First-principles data

[DFT-PBEsol] Mg3BiPAs2 in P-6m2, pressurized to 2 GPa: volume change = -4.066 %
[DFT-PBEsol] MoP in P63/mmc: enthalpy of formation = -0.30 eV atom⁻¹
[GFN1-xTB (tight binding)] Si5Ge2Sn3 in R3m, pressurized to 3 GPa: V/N = 24.4 Å³ per atom
[DFT-PBE] Ag2NiSn in Pm: unit-cell parameter a = 5.569 Å, cell parameter along the b axis = 4.490 Å, lattice parameter c = 5.636 Å, theoretical density = 9.329 g/cm³, average nearest-neighbor distance = 2.673 Å, ∠(a, c) of the conventional cell = 96.78 degrees
[DFT (r2SCAN)] zinc-blende CdS in F-43m: Hill-averaged shear modulus GH = 17.02 GPa, polycrystalline Young's modulus (Hill) = 46.73 GPa, elastic stiffness coefficient c11 = 73.39 GPa, elastic stiffness coefficient c12 = 55.16 GPa, elastic stiffness coefficient c44 = 25.82 GPa; vs experiment: CdS (hexagonal, P63mc): shear modulus = 15 GPa (polycrystal, 293 K), Young's modulus = 42 GPa (polycrystal, 293 K)
[Stillinger-Weber (force field)] Cd4Hg2S5Te in P3m1: bulk modulus = 60 GPa
[PBE+U] Ba3HfTi2O9 in P4/mmm: V/N = 13.8 Å³ per atom
[DFT (r2SCAN)] Ca2IrMnO6 in P21/c: total magnetic moment per atom = 0.35 Bohr magnetons per atom
[DFT (LDA)] Pb5S4Se in C2/m, +1.5% (001) biaxial strain: E(ε) − E(0) = 3.991 meV atom⁻¹, mean in-plane stress σ∥ (positive = tensile) = 1.678 GPa
[DFT (LDA)] Gd2O3 in P-3m1, lattice parameters set to Y2O3 values: largest single-site spin moment (m_max) = 6.773 μB
[PET-OMAD-S (machine-learned potential)] KAg2PS4 in I-42m (remark: without LO-TO splitting): highest phonon wavenumber at q = 0 (without LO–TO splitting) = 515 cm⁻¹
[SCAN] HfVO4 in Pmn21: largest single-site spin moment (m_max) = 1.047 μB
[DFT (r2SCAN)] RhNiCuAl3 in Amm2: DOS within ~0.2 eV of EF = 0.316 states/eV per atom
[rev-vdW-DF2] GaBNAs in P3m1: enthalpy of formation = 0.27 eV atom⁻¹
[hybrid DFT (HSE06)] Mo2S3Se in P3m1: calculated Eg (direct) = 1.847 eV
[GLLB-SC] pseudocubic CdIn2Se4, +6.75% [110]/[001] shear strain: calculated electronic band gap = 1.65 eV; vs experiment: unstrained CdIn2Se4 (α, P-42m): band gap = 1.55 eV (indirect, photoconductivity)
[GFN1-xTB (tight binding)] SnSi7 in P-4m2, on the lattice of GeSi7 (remark: doubtful: the gap is so narrow that the bands may be crossed or inverted): calculated Eg (direct) = 0.347 eV
[DFT-PBE] Nb4CN3 in P3m1, P3m1-ordered, unlike-pair fraction 25% (remark: doubtful: it includes the strain energy of another functional's geometry): total-energy difference E − E(ordered P-6m2) = -31.66 meV atom⁻¹
[DFT-PBEsol] GaAl7P8 in R3m: unit-cell parameter a = 3.866 Å, lattice parameter c = 75.74 Å, theoretical density = 2.572 g/cm³, average nearest-neighbor distance = 2.366 Å
[DFT-PBE] MgCd3Zn4O8 in P3m1, +1% uniaxial strain along [0001], other dimensions held: average nearest-neighbor distance = 2.037 Å, minimum first-shell distance around Cd = 2.188 Å, maximum first-shell bond length around cadmium = 2.250 Å
[DFT (r2SCAN)] TiNiSi2 in P4/mmm: DOS within ~0.2 eV of EF = 0.446 states/eV per atom, ⟨vF⟩ = 4.584 10⁵ m/s
[PBE+D3] defect chalcopyrite CdGa2Te4: elastic stiffness coefficient c33 = 43.40 GPa, elastic stiffness coefficient c44 = 23.02 GPa, ν_VRH = 0.266, polycrystalline longitudinal sound velocity = 2.980 km s⁻¹, shear sound speed (polycrystalline) = 1.682 km s⁻¹, Debye temperature (elastic) = 174.5 K
[GW (G0W0@PBE)] B3 BeTe: calculated electronic band gap = 2.87 eV; vs experiment: band gap = 2.7 eV (zincblende)
[DFT-PBEsol] CuCoAl2 in Fm-3m, lattice parameters set to IrCoAl2 values (remark: without LO-TO splitting): highest phonon wavenumber at q = 0 (without LO–TO splitting) = 311 cm⁻¹
[DFT-PBE] TlScSSe in R3m (remark: doubtful): average electron effective mass = 1.15 m0
[DFT-PBE] Sn2SeTe in P-6m2: DOS within ~0.2 eV of EF = 0.153 states/eV per atom, ⟨vF⟩ = 5.736 10⁵ m/s
[DFT-PBE] ZnO in F-43m: unit-cell parameter a = 4.613 Å, theoretical density = 5.508 g/cm³, average nearest-neighbor distance = 1.997 Å, minimum first-shell distance around O = 1.997 Å, maximum first-shell bond length around oxygen = 1.997 Å; vs experiment: a = 4.47 Å (zinc-blende); ZnO (phase not stated): density = 5.68 g/cm³ (single crystal, hexagonal, class 6mm)
[hybrid DFT (HSE06)] HfS2, atomically thin sheet, +3% in-plane uniaxial strain perpendicular to the shortest lattice vector, other dimensions fixed: calculated Eg (direct) = 2.789 eV
[PET-OMAD-S (machine-learned potential)] trigonal Te, -1.5% (10-10) biaxial strain (remark: without LO-TO splitting): highest phonon wavenumber at q = 0 (without LO–TO splitting) = 116 cm⁻¹; vs experiment: unstrained Te (crystalline tellurium (helical chains), P3121): highest zone-centre phonon = 144 cm⁻¹ (Raman spectroscopy)
[SevenNet-l3i5 (machine-learned potential)] Cu2NbBiO6 in R-3: elastic stiffness coefficient c44 = 46.94 GPa
[rev-vdW-DF2] Mo2SeTe3 in P3m1, +1% (0001) biaxial strain: V/N = 24.6 Å³ per atom
[PBE+D3(BJ)] W2S3Te in P3m1: V/N = 18.9 Å³ per atom